Computed values

When hexagonal Pt2Te [P63/mmc] is calculated with GGA-PBEsol (remark: without LO-TO splitting), the highest optical phonon frequency at Γ is 170 cm^-1. When monoclinic Y2NO [C2/m] is calculated with BEEF-vdW, the average DOS within approximately ±0.4 eV of the Fermi level is 0.264 states/eV per atom. We ran PET-MAD-S 1.6+D3(BJ) (machine-learned potential) on SrY2O4 [Fd-3m] and found that its average volume per atom is 16.6 A^3/atom. Experimentally, SrY2O4 (Pnma) has a volume of 14.58 Å³/atom (diffraction). We ran GGA-PBEsol on Mg6CdZnS8 [P4/mmm] and found that its E_f is -1.25 eV atom⁻¹. When tetragonal Sn2PbSi5 [P-42m] (uniaxial [001] strain of -1.5%) is calculated with HSE (remark: without LO-TO splitting), the highest optical phonon frequency at Γ is 438 cm^-1. When orthorhombic CsLi2Sb [Pmmn] is calculated with r²SCAN+D3(BJ), the calculated electronic band gap is 1.30 eV. When orthorhombic Ga4AlSb5 [Imm2] is calculated with r²SCAN0, the average volume per atom is 28.4 A^3/atom. When rhombohedral InGa2BAs4 [R3m] is calculated with optB88-vdW, the calculated electronic band gap is 0.00 eV. When In4P3Sb [I-42m] is calculated with HISS, the calculated electronic band gap is 1.21 eV. When epsilon-indium monoselenide is calculated with rVV10, the E_f is -0.48 eV atom⁻¹. Experimentally, InSe (phase not stated) has a formation enthalpy of -28.2 kcal/mol (298 K, combustion calorimetry). We ran PET-OMat-S (machine-learned potential) on orthorhombic V2TiO5 [Cmcm] and found that its wavenumber of the lowest-lying optical phonon at the Brillouin zone centre (negative if imaginary) is 124.8 cm^-1. When orthorhombic CsBa2TaO5 [Immm] is calculated with r²SCAN, the average volume per atom is 18.2 A^3/atom.